SevenNet-l3i5 (machine-learned potential) predicts that Cu2ZnSiO4 (#82) (remark: without LO-TO splitting) has a maximum zone-center phonon frequency (no LO-TO splitting) of 799 cm^-1.
r2SCAN+D3(BJ) gives V2S5 (#11) (+1% biaxial strain in (001), no Poisson relaxation) (remark: without LO-TO splitting) a maximum zone-center phonon frequency (no LO-TO splitting) of 560 cm^-1.
r2SCAN predicts that Ga4SbAs3 (P-43m) (remark: without LO-TO splitting) has a maximum zone-center phonon frequency (no LO-TO splitting) of 255 cm^-1.
HSEsol gives ZrPt2 (#71) (lattice fixed to that of NbPt2) (remark: without LO-TO splitting) a maximum zone-center phonon frequency (no LO-TO splitting) of 220 cm^-1.
PBEsol predicts that AgSr2LaSe4 (#10) (remark: without LO-TO splitting) has a maximum zone-center phonon frequency (no LO-TO splitting) of 176 cm^-1.
PET-OMAD-S (machine-learned potential) predicts that W2IrPt (#65) (remark: without LO-TO splitting) has a maximum zone-center phonon frequency (no LO-TO splitting) of 187 cm^-1.
r2SCAN predicts that Ga3AlP3Sb (#160) (lattice fixed to that of Ga3AlAs3Sb) (remark: without LO-TO splitting) has a maximum zone-center phonon frequency (no LO-TO splitting) of 363 cm^-1.
PBEsol predicts that In2AsBi (#122) (remark: without LO-TO splitting) has a maximum zone-center phonon frequency (no LO-TO splitting) of 206 cm^-1.
PET-OMAD-S (machine-learned potential) gives TaNbAu3 (#63) (remark: without LO-TO splitting) a maximum zone-center phonon frequency (no LO-TO splitting) of 191 cm^-1.
HSE06 predicts that antifluorite Li2Te (#225) (remark: without LO-TO splitting) has a maximum zone-center phonon frequency (no LO-TO splitting) of 302 cm^-1.
rVV10 gives SnPb3F4Br4 (#8) (-0.8% uniaxial deformation along [010]) (remark: without LO-TO splitting) a maximum zone-center phonon frequency (no LO-TO splitting) of 337 cm^-1.
r2SCAN gives In3Al3P5Sb (Cm) (remark: without LO-TO splitting) a maximum zone-center phonon frequency (no LO-TO splitting) of 428 cm^-1.
rVV10 gives Bi2SSe2 (#12) (remark: without LO-TO splitting) a maximum zone-center phonon frequency (no LO-TO splitting) of 231 cm^-1.
PET-OMAD-S (machine-learned potential) predicts that TiNbC (#160) (remark: without LO-TO splitting) has a maximum zone-center phonon frequency (no LO-TO splitting) of 672 cm^-1.
PBEsol gives Cd2LaZn3 (P6/mmm) (remark: without LO-TO splitting) a maximum zone-center phonon frequency (no LO-TO splitting) of 202 cm^-1.
PBEsol gives Cs2SnCl5Br (#107) (remark: without LO-TO splitting) a maximum zone-center phonon frequency (no LO-TO splitting) of 291 cm^-1.
PBEsol predicts that hawleyite (CdS) (biaxially strained by +2% in the (111) plane) (remark: without LO-TO splitting) has a maximum zone-center phonon frequency (no LO-TO splitting) of 226 cm^-1. Experimentally, CdS (F-43m) has a highest zone-centre phonon of 246 cm⁻¹ (film, 4.1 nm, 100 K, in situ resonant Raman).
PBEsol gives WNbCSi (#25) (remark: without LO-TO splitting) a maximum zone-center phonon frequency (no LO-TO splitting) of 658 cm^-1.
HSE06 predicts that NbFePt2 (#123) (lattice fixed to that of NbZnPt2) (remark: without LO-TO splitting) has a maximum zone-center phonon frequency (no LO-TO splitting) of 202 cm^-1.
PBEsol predicts that BaAl2Sn3 (P6/mmm) (remark: doubtful: it relaxed to a cell whose proportions differ from the given one's by over 8%; without LO-TO splitting) has a maximum zone-center phonon frequency (no LO-TO splitting) of 241 cm^-1.
HSE06 predicts that Ag3Cd (#221) (remark: without LO-TO splitting) has a maximum zone-center phonon frequency (no LO-TO splitting) of 147 cm^-1.
PBEsol predicts that B19 TiPt (Pmma) (+2% biaxial strain in the (001) plane, other dimensions held) (remark: without LO-TO splitting) has a maximum zone-center phonon frequency (no LO-TO splitting) of 229 cm^-1.
MACE-MPA-0 (machine-learned potential) predicts that MnFe2Pt (#139) (remark: not the ground state; doubtful: it relaxed to a cell whose proportions differ from the given one's by over 8%; without LO-TO splitting) has a maximum zone-center phonon frequency (no LO-TO splitting) of 236 cm^-1.
r2SCAN predicts that TaSTe (#216) (remark: without LO-TO splitting) has a maximum zone-center phonon frequency (no LO-TO splitting) of 389 cm^-1.